Task: estimate the DFT (r2SCAN) result for tetragonal Zr₃Ni₄Sb₂As₂ (I-42m).
Answer: E_f -0.74 eV atom⁻¹

Q: What does DFT (r2SCAN) give for tetragonal CdGeO₃ (I-42d)?
A: The volume is 15.9 Å^3/atom.
In experiments on CdGeO3 (C2/c), the volume is 12.98 Å³/atom (diffraction).

Q: What does DFT (r2SCAN) give for monoclinic La₂ReO₅N (Pc)?
A: The ρ_calc is 6.79 g/cm3, the energy relative to competing phases is 59 meV atom⁻¹ and the crystal binding energy relative to isolated atoms is 6.49 eV atom⁻¹.

Q: What does DFT (r2SCAN) give for Pt2Al3 (P-3m1) (no spin)?
A: The volume is 15.9 Å^3/atom.

Q: What does DFT (r2SCAN) give for half-Heusler ScAuSn (F-43m)?
A: The volume is 22.5 Å^3/atom.
Experiment gives ScAuSn (F-43m) a volume of 22.04 Å³/atom (diffraction).

Q: What does DFT (r2SCAN) give for hexagonal SrB₂O₃F₂ (P6₃cm)?
A: The E_f is -3.19 eV atom⁻¹.

Q: What does DFT (r2SCAN) give for orthorhombic Au₃In₅Sb (Imm2)?
A: The net magnetization is 0.00 Bohr magnetons per atom.

Task: estimate the r2SCAN+U result for rutile (TiO₂).
Answer: ρ_calc 4.23 g/cm3 and energy relative to competing phases 8 meV atom⁻¹
In experiments on TiO2 (P42/mnm), the density is 4.24 g/cm³ (rutile, specific gravity of mineral).

Q: What does DFT (r2SCAN) give for rhombohedral Ca₂Mn₃Sb₂O₁₂ (R-3)?
A: The ρ_calc is 5.14 g/cm3, the energy relative to competing phases is 64 meV atom⁻¹ and the crystal binding energy relative to isolated atoms is 4.96 eV atom⁻¹.

Task: estimate the DFT (r2SCAN) result for orthorhombic BaHfSe₃ (Pnma).
Answer: net magnetization 0.00 Bohr magnetons per atom

Q: What does DFT (r2SCAN) give for CuMg9O10 (C2/m)?
A: The volume is 9.3 Å^3/atom.

Task: estimate the hybrid DFT (HSE06) result for rhombohedral LaZnNS (R3m).
Answer: volume 19.8 Å^3/atom

Q: What does DFT (r2SCAN) give for monoclinic SrCu₂CoOSe₂ (C2)?
A: The highest magnetic moment on any atom is 2.37 Bohr magnetons, the volume magnetization μ0M is 0.00 T and the energy advantage of parallel spin alignment over the best alternative arrangement is -109 meV per magnetic atom.

Task: estimate the hybrid DFT (HSE06) result for NaTaO2 (P-6m2).
Answer: computed band gap 2.14 eV

Task: estimate the DFT (r2SCAN) result for tetragonal BaMnBiF (P4/nmm).
Answer: ρ_calc 6.81 g/cm3, energy relative to competing phases -49 meV atom⁻¹ and crystal binding energy relative to isolated atoms 4.07 eV atom⁻¹

Task: estimate the DFT (PBE) result for monoclinic Ni₃Si₂P₂ (C2/m).
Answer: ρ_calc 5.38 g/cm3, energy relative to competing phases 76 meV atom⁻¹, crystal binding energy relative to isolated atoms 4.72 eV atom⁻¹ and total density of states (TDOS) at EF 0.36 per eV per atom

Task: estimate the DFT (r2SCAN) result for hexagonal Ta₂V₃Ga (P6₃/mmc).
Answer: E_f -0.20 eV atom⁻¹

Q: What does DFT (r2SCAN) give for monoclinic Si₄As₂S₁₁ (C2)?
A: The computed band gap is 2.96 eV.

Q: What does hybrid DFT (HSE06) give for orthorhombic CrNbO₄ (Imma)?
A: The highest magnetic moment on any atom is 2.45 Bohr magnetons and the volume magnetization μ0M is 0.00 T.

Task: estimate the DFT (PBE) result for phase III Na₂SO₄.
Answer: net magnetization 0.00 Bohr magnetons per atom

Q: What does hybrid DFT (HSE06) give for tetragonal LiYO₂ (I4₁/amd)?
A: The computed min. direct gap is 6.08 eV.

Q: What does DFT (PBE) give for tetragonal Sr₃Cr₂H₂O₅ (I4/mmm)?
A: The highest magnetic moment on any atom is 2.11 Bohr magnetons, the volume magnetization μ0M is 0.00 T and the energy advantage of parallel spin alignment over the best alternative arrangement is -158 meV per magnetic atom.

Q: What does DFT (r2SCAN) give for tetragonal Ti₄FeSi₃ (I4/mcm)?
A: The E_f is -0.73 eV atom⁻¹.

Task: estimate the DFT (r2SCAN) result for monoclinic CoGeTe (P2₁/c).
Answer: volume 17.9 Å^3/atom